DFT results

Calculations on triclinic Nb2VO5 in P1 with r2SCAN+U yield a maximum atomic magnetic moment μ_max of 2.04 Bohr magnetons, a saturation magnetisation μ_0M_s of 0.00 T and an E(lowest non-FM order) − E(FM) of -31.2 meV per magnetic atom.

Calculations on monoclinic CuIn2GeO6 in P21 with r2SCAN (remark: the magnetic order is undecided) yield a maximum atomic magnetic moment μ_max of 0.66 Bohr magnetons, a saturation magnetisation μ_0M_s of 0.03 T and an E(lowest non-FM order) − E(FM) of -8 meV per magnetic atom.

With r2SCAN, we obtain for Mn4FeSiB2 in I4/mcm a maximum atomic magnetic moment μ_max of 2.39 Bohr magnetons, a saturation magnetisation μ_0M_s of 1.61 T, a magnitude of the spin polarization at the Fermi level of 3 % and an E(lowest non-FM order) − E(FM) of 42 meV per magnetic atom. Experiment gives it a saturation moment per atom of 0.8759 μB (polycrystal, 5 K, SQUID magnetometry).

With r2SCAN+rVV10, we obtain for monoclinic MoMn3As3 in C2/m a maximum atomic magnetic moment μ_max of 3.90 Bohr magnetons and an E(lowest non-FM order) − E(FM) of -49.7 meV per magnetic atom.

With PBEsol, we obtain for HfNbMn4 in P63mc (remark: the magnetic order is undecided) a maximum atomic magnetic moment μ_max of 0.56 Bohr magnetons, a saturation magnetisation μ_0M_s of 0.20 T, a magnitude of the spin polarization at the Fermi level of 5 % and an E(lowest non-FM order) − E(FM) of 0.0 meV per magnetic atom.

Calculations on orthorhombic AuF4 in Fdd2 with HSE06+D3 yield a maximum atomic magnetic moment μ_max of 0.39 Bohr magnetons, a saturation magnetisation μ_0M_s of 0.00 T and an E(lowest non-FM order) − E(FM) of -8 meV per magnetic atom.

Calculations on tetragonal CrAu7Bi in P4mm with r2SCAN yield a maximum atomic magnetic moment μ_max of 3.80 Bohr magnetons, a saturation magnetisation μ_0M_s of 0.00 T, a magnitude of the spin polarization at the Fermi level of 0.00 % and an E(lowest non-FM order) − E(FM) of -5 meV per magnetic atom.

Calculations on orthorhombic TiMoSi2 in Pmc21 with r2SCAN yield a maximum atomic magnetic moment μ_max of 0.38 Bohr magnetons, a saturation magnetisation μ_0M_s of 0.00 T, a magnitude of the spin polarization at the Fermi level of 0.00 % and an E(lowest non-FM order) − E(FM) of -18 meV per magnetic atom.

Calculations on tetragonal Ti5W3In2 in P4/mmm with r2SCAN yield a maximum atomic magnetic moment μ_max of 1.09 Bohr magnetons, a saturation magnetisation μ_0M_s of 0.00 T, a magnitude of the spin polarization at the Fermi level of 0.00 % and an E(lowest non-FM order) − E(FM) of -100 meV per magnetic atom.

Calculations on triclinic SiN2O7 in P1 with r2SCAN+rVV10 (remark: the magnetic order is undecided) yield a maximum atomic magnetic moment μ_max of 0.57 Bohr magnetons and a saturation magnetisation μ_0M_s of 0.00 T.

Calculations on tetragonal Bi2Mn2O3Se2 in I4/mmm with HSE06 yield a maximum atomic magnetic moment μ_max of 3.93 Bohr magnetons, a saturation magnetisation μ_0M_s of 0.00 T and an E(lowest non-FM order) − E(FM) of -188 meV per magnetic atom.

With r2SCAN+rVV10, we obtain for triclinic Fe3TaSe5 in P-1 a maximum atomic magnetic moment μ_max of 3.09 Bohr magnetons, a saturation magnetisation μ_0M_s of 0.01 T, a magnitude of the spin polarization at the Fermi level of 30 % and an E(lowest non-FM order) − E(FM) of -216 meV per magnetic atom.

With r2SCAN, we obtain for Ta2Fe3Ga in R-3m a maximum atomic magnetic moment μ_max of 2.29 Bohr magnetons, a saturation magnetisation μ_0M_s of 0.00 T, a magnitude of the spin polarization at the Fermi level of 0.00 % and an E(lowest non-FM order) − E(FM) of -29 meV per magnetic atom.

Calculations on monoclinic Y3ScSi3 in P21/c with r2SCAN (remark: the magnetic order is undecided) yield a maximum atomic magnetic moment μ_max of 0.14 Bohr magnetons, a saturation magnetisation μ_0M_s of 0.03 T, a magnitude of the spin polarization at the Fermi level of 12 % and an E(lowest non-FM order) − E(FM) of -1 meV per magnetic atom.

Calculations on LaMoGa in Pmmn with r2SCAN yield a maximum atomic magnetic moment μ_max of 0.13 Bohr magnetons, a saturation magnetisation μ_0M_s of 0.01 T and a magnitude of the spin polarization at the Fermi level of 21 %.

Calculations on monoclinic Sr2B in C2/m with r2SCAN yield a maximum atomic magnetic moment μ_max of 0.04 Bohr magnetons, a saturation magnetisation μ_0M_s of 0.01 T, a magnitude of the spin polarization at the Fermi level of 2 % and an E(lowest non-FM order) − E(FM) of 49 meV per magnetic atom.